DFT results

- hexagonal TiSiC2 [P63mc], (11-20)-plane biaxial strain: +1.6%, cell clamped out of plane: PBE (remark: without LO-TO splitting) maximum zone-center phonon frequency (no LO-TO splitting) 745 cm-1
- CsCl-type TiNi, at p = 7.5 GPa: MEAM (force field) relative enthalpy ΔH vs. the P-6m2 polymorph -416.0 meV/atom
- cubic ordered GaAs0.75P0.25 [P-43m]: PBE lattice parameter along the a axis 5.688 angstrom, crystal density 4.824 g/cm³, average nearest-neighbor distance 2.440 angstrom
- tetragonal Th2Ag [I4/mcm]: r2SCAN mean atomic volume 28 A^3/atom [observed: volume = 28.06 Å³/atom (diffraction)]
- MnFePtNi [Pmm2]: r2SCAN magnetization M 0.0 μ_B/atom
- tetragonal ordered CoGa0.5Al0.5 [P4/mmm]: PBE min. optical phonon freq. at Γ (imag. as negative) 184.2 cm-1
- orthorhombic SiTeO4 [Cmmm]: PBE K_0 190 GPa
- orthorhombic ordered Sn0.5Ge0.5O2 [Cmmm], biaxial ε_∥ = +2%, (001) plane: CHGNet 0.3.0 (machine-learned potential) (remark: without LO-TO splitting) maximum zone-center phonon frequency (no LO-TO splitting) 676 cm-1
- orthorhombic MnPO4 [Cmcm], biaxial ε_∥ = -1%, (001) plane: PBEsol (remark: doubtful: it includes the strain energy of another functional's geometry) E_strained − E_unstrained 0.678 meV/atom
- ZrI2, ultrathin sheet: LDA E_vac − E_CBM 3.9 eV
- trigonal La3Ni5SiO14 [P3]: r2SCAN magnetization M 0.3 μ_B/atom
- B2 VFe: PBE lattice parameter along the a axis 2.879 angstrom, crystal density 7.430 g/cm³, average nearest-neighbor distance 2.493 angstrom [observed: a = 2.91 Å (diffraction)]
- monoclinic PtNi3GeSi3 [Pm], biaxial ε_∥ = +1%, (001) plane: PBEsol average DOS within approximately ±0.2 eV of the Fermi level 0.275 states/eV per atom, E_strained − E_unstrained 2.177 meV/atom, mean in-plane normal stress in the tension-positive convention 2.594 GPa
- tetragonal BaTiO3: GW (G₀W₀@LDA) computed bandgap energy 3.4 eV [observed: band gap = 3.3 eV (tetragonal)]
- trigonal CaMg2Sb2 [P-3m1], uniaxially strained by +1.2% along [1-100]: PBEsol computed smallest valence-to-conduction band gap at the same k-point 1.293 eV
- tetragonal Sr2MnCoO6 [P4/mmm]: LDA mean atomic volume 10 A^3/atom
- monoclinic IrNi2GeSi2 [Pm]: PBEsol average Ir-site bond length (first coordination sphere) 2.564 angstrom
- orthorhombic SiO2 [Imma], biaxial ε_∥ = -0.8%, (100) plane: CHGNet 0.3.0 (machine-learned potential) mean atomic volume 19 A^3/atom [observed: unstrained SiO2 (P3221): volume = 12.56 Å³/atom (diffraction)]
- monoclinic ordered In0.5Al0.5P0.75Sb0.25 [Pm]: PBEsol G_Hill 31.32 GPa, polycrystalline Young's modulus (Hill) 80.83 GPa, ν_VRH 0.290, Vickers hardness predicted by an empirical model 4.729 GPa, longitudinal wave speed c_L in a polycrystal 5.048 km s⁻¹, transverse elastic wave velocity in the polycrystal 2.744 km s⁻¹
- rhombohedral AlBNAs [R3m], biaxial ε_∥ = -1.5%, (0001) plane: PBEsol perpendicular strain ε_⊥ along the (0001) normal 0.460 %
- TiSe2O6 [P21/c], -1.5% biaxial strain in the (100) plane: HSE03 computed smallest valence-to-conduction band gap at the same k-point 3.759 eV
- orthorhombic Ba3Co8B6 [Fmmm]: PBE formation energy per atom -0.1 eV atom⁻¹
- trigonal Sn2SiGe3 [P3m1], biaxial ε_∥ = +1.5%, (0001) plane: GFN1-xTB (tight binding) E_strained − E_unstrained 3.911 meV/atom, mean in-plane normal stress in the tension-positive convention 1.534 GPa
- MoS2, ultrathin sheet: LDA conduction-band effective mass 0.45 m_0
- TiNbGe2Si2 [C2], +1% uniaxial strain along [100], other dimensions held: PBE computed bandgap energy 0.0 eV
- half-Heusler HfNiSi, biaxial ε_∥ = +1.5%, (001) plane: PBE (remark: doubtful) conduction-band effective mass 0.74 m_0
- trigonal Mo2Ta2CN3 [P3m1]: TPSS average DOS within approximately ±0.2 eV of the Fermi level 0.304 states/eV per atom
- orthorhombic ordered Ti0.5Zr0.5O2 [Cmmm]: PBEsol crystal density 4.873 g/cm³, average nearest-neighbor distance 1.986 angstrom, lattice parameter along the a axis 6.641 angstrom, b 6.707 angstrom, c-axis lattice parameter 3.108 angstrom, minimum pair distance r_min around Ti sites 1.953 angstrom [observed: Ti0.5Zr0.5O2 (orthorhombic, Pbcn): density = 5.06 g/cm³]
- orthorhombic Pb3CdSn2S6 [Cmmm]: SevenNet-0 (machine-learned potential) formation energy per atom -0.5 eV atom⁻¹
- rhombohedral ordered Hg0.5Zn0.5Se0.5Te0.5 [R3m]: PBE crystal density 6.524 g/cm³, average nearest-neighbor distance 2.646 angstrom, lattice parameter along the a axis 4.377 angstrom, average of the 4 shortest interatomic distances from the Hg site 2.776 angstrom
- orthorhombic NiAg2 [Immm]: r2SCAN mean atomic volume 15 A^3/atom
- SrMgCl4 [Cmc21]: PBE formation energy per atom -2.2 eV atom⁻¹